{"compound": "Mo2Ru2CN3", "space_group": "P3m1, #156", "method": "PW91", "density of states within about 0.2 eV of the Fermi energy [states/eV per atom]": 0.840}
{"compound": "WVS4", "space_group": "P-6m2, #187", "method": "PBE+D3(BJ)", "lattice parameter a [Å]": 3.150, "c [Å]": 11.86, "density [g/cm3]": 5.919, "mean nearest-neighbor separation [Å]": 2.376}
{"compound": "ordered W0.25Mo0.75S2", "space_group": "Pmm2, #25", "method": "optB86b-vdW", "harmonic mean of the directional hole effective masses [m_0]": 0.763}
{"compound": "InVO2S2", "space_group": "Cmmm, #65", "method": "PET-MAD-S 1.6 (machine-learned potential)", "volume per atom [Å^3/atom]": 15.2}
{"compound": "GaIn2AsSb2", "space_group": "P3m1, #156", "method": "PBE", "E_form [eV per atom]": -0.15}
{"compound": "rhombohedral Sb", "space_group": "R-3m, #166", "expt.": "volume 30.14 Å³/atom (diffraction)", "method": "r²SCAN", "volume per atom [Å^3/atom]": 31.5}
{"compound": "Cs2Cd2Cl3I3", "space_group": "P-4m2", "method": "PBE", "harmonic mean of the directional hole effective masses [m_0]": 0.618}
{"compound": "HfTiNiSi2", "space_group": "I-4m2, #119", "method": "PBEsol", "volume per atom [Å^3/atom]": 15.0}
{"compound": "PtS2", "system": "2D slab", "method": "PBE", "computed Eg [eV]": 1.77}
{"compound": "wurtzite BP", "space_group": "P63mc, #186", "expt.": "BP (zinc blende, F-43m): bulk modulus 173 GPa (elastic measurements)", "method": "PBE", "bulk modulus B [GPa]": 162}
{"compound": "BaMnPAs", "space_group": "I4/mmm", "system": "at 1 GPa", "method": "PBEsol", "volume per atom [Å^3/atom]": 21.8}
{"compound": "MoMn", "space_group": "P4/mmm", "method": "PBEsol", "volume per atom [Å^3/atom]": 13.0}
{"compound": "MnFeBr4", "system": "sheet, +1% uniaxial strain in its plane, at right angles to a shortest lattice vector", "method": "RPBE", "work function φ [eV]": 4.85}
{"compound": "ordered In0.5Ga0.5Te", "space_group": "P-6m2, #187", "method": "PBE0@PBE", "computed Eg [eV]": 1.38}
{"compound": "GeBi2Te4", "system": "2D slab, -1% in-plane uniaxial strain perpendicular to the shortest lattice vector", "method": "PBE", "mean nearest-neighbor separation [Å]": 3.032, "thickness excluding van der Waals radii [Å]": 11.39, "smallest first-neighbour distance of germanium [Å]": 2.845, "longest center-to-vertex distance in the Ge coordination polyhedron [Å]": 2.861, "transverse in-plane strain ε_trans [%]": 0.278}
{"compound": "Ti2Rh5Cu2Al5", "space_group": "P4mm", "method": "SevenNet-l3i5 (machine-learned potential)", "elastic tensor component C11 [GPa]": 174.0, "elastic tensor component C12 [GPa]": 175.4, "elastic tensor component C13 [GPa]": 171.0, "elastic tensor component C33 [GPa]": 185.3, "elastic tensor component C44 [GPa]": 69.45}
{"compound": "Sr2AgInO4", "space_group": "P4/mmm, #123", "method": "HSE06@PBE", "computed Eg [eV]": 2.43}
{"compound": "CsAs4F13", "space_group": "I-4, #82", "method": "PBE+D3(BJ)", "computed Eg [eV]": 5.22}
{"compound": "YCd3", "space_group": "Fm-3m", "system": "at 4 GPa", "expt.": "YCd3 (Fm-3m) at ambient pressure: volume 25.45 Å³/atom (diffraction)", "method": "optB88-vdW", "volume per atom [Å^3/atom]": 22.1}
{"compound": "ordered Ta0.5Nb0.5Bi", "space_group": "Imm2, #44", "method": "PET-OMAD-S (machine-learned potential)", "remark": "without LO-TO splitting", "ω_max(Γ) [cm-1]": 215}
{"compound": "CaMg2Bi2", "space_group": "P-3m1", "system": "+3% uniaxial strain along [0001]", "method": "r²SCAN", "average electron effective mass [m_0]": 0.07}
{"compound": "ordered CdS0.5Se0.5", "space_group": "Pmc21, #26", "method": "r²SCAN", "volume per atom [Å^3/atom]": 27.2}
{"compound": "InBN2", "space_group": "Cm", "system": "+3% uniaxial strain along [010], other dimensions held", "method": "r²SCAN", "mean nearest-neighbor separation [Å]": 1.661, "smallest first-neighbour distance of nitrogen [Å]": 1.471, "longest center-to-vertex distance in the N coordination polyhedron [Å]": 1.572}
{"compound": "Hf2ZrS5Se", "space_group": "P3m1, #156", "system": "(0001) in-plane biaxial strain of +1.5%", "method": "GLLB-SC", "computed Eg [eV]": 1.65}
{"compound": "Pd3AlPb2I2", "space_group": "Imm2, #44", "method": "PET-OMat-S (machine-learned potential)", "remark": "doubtful: it includes the strain energy of another functional's geometry", "E_form [eV per atom]": -0.30}
{"compound": "1T-SnSe2", "space_group": "P-3m1, #164", "system": "at 3 gigapascals", "expt.": "SnSe2 (P-3m1) at ambient pressure: volume 25.64 Å³/atom (diffraction)", "method": "rev-vdW-DF2", "volume per atom [Å^3/atom]": 24.3}
{"compound": "ScTaPd2Ga2", "space_group": "Pmc21, #26", "method": "r²SCAN", "density [g/cm3]": 9.742, "mean nearest-neighbor separation [Å]": 2.596, "lattice parameter a [Å]": 4.097, "unit cell dimension b [Å]": 7.670, "c [Å]": 6.272, "average first-shell bond length around the Pd site [Å]": 2.766}
{"compound": "La2Pd2ZnSn", "space_group": "Pc", "method": "PET-OMAD-S (machine-learned potential)", "wavenumber of the lowest-lying optical phonon at the Brillouin zone centre (negative if imaginary) [cm-1]": 47.41}
{"compound": "SnSi2O6", "space_group": "C222", "method": "r²SCAN+D3(BJ)", "computed Eg [eV]": 3.98}
{"compound": "Zr4Nb2C3N3", "space_group": "P-3m1", "system": "+3.6% uniaxial strain along [11-20], other dimensions held", "method": "PBEsol", "mean nearest-neighbor separation [Å]": 2.260, "smallest first-neighbour distance of carbon [Å]": 2.220, "longest center-to-vertex distance in the C coordination polyhedron [Å]": 2.325}
{"compound": "ZrGeSiO6", "space_group": "P2, #3", "method": "WC", "remark": "doubtful", "harmonic mean of the directional hole effective masses [m_0]": 2.574}
{"compound": "Zr2Sn3Se10", "space_group": "C2/m", "system": "+3% biaxial strain in the (100) plane", "method": "PBE+D3(BJ)", "longest center-to-vertex distance in the Se coordination polyhedron [Å]": 2.786, "strain component in the direction normal to (100) [%]": -2.907}